Task: estimate the HSEsol result for a two-dimensional crystal of Sn₂S₃Se (space group Pm) (2-layer slab) (remark: doubtful).
Answer: electron affinity (EA) 5.1 eV

Q: What does DFT (LDA) give for Ta substituting for W in WO3 (space group Pmmn) (under -1% of biaxial strain in the (100) plane, 1 in 8) (remark: doubtful: it includes the strain energy of another functional's geometry)?
A: The ΔE_sub is -0.6 eV.

Q: What does DFT (LDA) give for a titanium dopant on a niobium site (TiNb) in lithium niobite (LiNbO₂) (x_Ti = 12.5%)?
A: The calculated energy of the lowest unoccupied state relative to the highest occupied state is 0.000 eV.

Q: What does vdW-DF-cx give for the Sc₄AlGaN₆ (010) surface (space group C2/m) (4.6 Å thick) (remark: doubtful: it includes the strain energy of another functional's geometry)?
A: The E_surf is 3.4 J m-2.

Q: What does DFT-PBEsol give for the RuRhGa₂ (110) surface (space group Fm3̄m) (6.3 Å thick)?
A: The E_surf is 1.9 J m-2.

Task: estimate the DFT-r2SCAN result for the (100) surface of RuIr5 (space group C2/m) (6.6 Å film) (remark: doubtful: it includes the strain energy of another functional's geometry).
Answer: E_surf 2.5 J m-2

Experiment gives MoN (P63mc) a volume of 10.01 Å³/atom (diffraction).
Q: What does PET-MAD-S 1.6 (machine-learned potential) give for delta2-MoN?
A: The cell volume per atom is 10 Å³ per atom.

Task: estimate the PET-MAD-S 1.6 (machine-learned potential) result for the Cd₄HgTe₅ (100) surface (space group I4̄) (5.1 Å thick).
Answer: E_surf 0.4 J m-2